1. Y2HfO5 (space group Cmcm): DFT-PBE calculated minimum direct band gap 4.486 eV
2. SiCO4(010) surface (space group Cc), 11.7 Å film: PBE0@PBE calculated minimum direct band gap 6.025 eV
3. Al2CS(11-20) surface (space group R3m), 6.9 Å film: HSEsol calculated minimum direct band gap 1.932 eV
4. monoclinic ZnWO4(010) surface, 17.5 Å film: HSE06@PBE calculated minimum direct band gap 4.799 eV
5. SnCdTe2(11-20) surface (space group R-3m), 8.7 Å film: DFT-PBEsol (remark: doubtful: the gap is so narrow that the bands may be crossed or inverted) calculated minimum direct band gap 0.522 eV
6. SnSe2 (space group I-42d), (110) surface, 10.2 Å film: HSE06@PBE calculated minimum direct band gap 1.962 eV [experimental value: bulk SnSe2 (CdI2 type (C6), P-3m1): smallest direct gap = 1.62 eV (direct transition, optical absorption)]
7. ordered Sb2Se1.5Te1.5 (space group Pm), isolated sheet, 2 layers: DFT-PBE calculated minimum direct band gap 0.449 eV
8. SnMgO2(010) surface (space group P21/m), 3.5 Å film: DFT-PBEsol calculated minimum direct band gap 1.760 eV
9. CO2 (space group P3221), (0001) surface, 6.1 Å film: HSE06@PBE calculated minimum direct band gap 7.474 eV
10. beta-GaAlO3(001) surface (space group C2/m), 5.6 Å film: DFT-PBE calculated minimum direct band gap 1.998 eV [experimental value: GaAlO3 (alloy, R-3c): band gap = 6.45 eV (film, XPS energy-loss onset)]
11. GeSiN2O (space group P21), (001) surface, 4.8 Å film: DFT-PBEsol calculated minimum direct band gap 2.788 eV
12. AgInTe2(110) surface (space group I-42d), 9.1 Å film: HSE06@PBE calculated minimum direct band gap 1.773 eV [experimental value: bulk AgInTe2 (I-42d): smallest direct gap = 1.12 eV (300 K, absorption)]
13. ScGe2SbS5 (space group P3m1): DFT (LDA) calculated minimum direct band gap 0.800 eV
14. ordered InTe0.5Se0.5 (space group Cm): rev-vdW-DF2 (remark: doubtful: the gap is so narrow that the bands may be crossed or inverted) calculated minimum direct band gap 0.084 eV
15. Si2CGe (space group Pmn21), (100) surface, 10.1 Å film: revPBE calculated minimum direct band gap 0.712 eV
16. ordered In0.5Ga0.5Se (space group R3m), isolated sheet, 3 layers: PBE+D3(BJ) calculated minimum direct band gap 0.816 eV
17. ZnSnN2(11-20) surface (space group P3m1), 3.4 Å film: RPBE calculated minimum direct band gap 1.294 eV
18. Al2Si2O7, (001) thin film, about 9 Å thick (on the ordered crystal's own axes), with Sc for the outermost Al: DFT (LDA) calculated minimum direct band gap 2.452 eV
19. ordered CdS0.5Se0.25Te0.25(010) surface (space group Cm), 4.3 Å film: HSE06@PBE calculated minimum direct band gap 3.066 eV
20. Cd4As2S(11-20) surface (space group P3m1), 11.1 Å film: DFT-PBEsol calculated minimum direct band gap 0.518 eV
21. ordered In0.5Ga0.5Sb(11-20) surface (space group P3m1), 6.8 Å film: DFT-PBE calculated minimum direct band gap 0.964 eV [experimental value: bulk In0.5Ga0.5Sb (alloy, F-43m): band gap = 0.43 eV]
22. monoclinic Ga2S3 (space group Cc), (010) surface, 12.8 Å film: DFT (LDA) calculated minimum direct band gap 1.471 eV [experimental value: bulk Ga2S3 (Cc): band gap = 3.2 eV]
23. ordered In0.5Ga0.25Al0.25P(010) surface (space group Cm), 10.0 Å film: HSE06@PBE calculated minimum direct band gap 2.378 eV
24. Si-I(111) surface, 9.5 Å film, hydrogen-capped: DFT-PBEsol calculated minimum direct band gap 1.677 eV [experimental value: bulk Si (diamond, Fd-3m): smallest direct gap = 3.4 eV (approximate)]